ordered Si$_{0.5}$Ge$_{0.5}$ in R3m, +0.8% biaxial strain in the (0001) plane | PET-MAD-S 1.6 (machine-learned potential) (remark: without LO-TO splitting) | highest optical phonon frequency at Γ 453 1/cm [lab value: Si0.5Ge0.5 (diamond-type random alloy, Fd-3m): highest zone-centre phonon 490 cm⁻¹ (film, 300 K, Raman scattering)]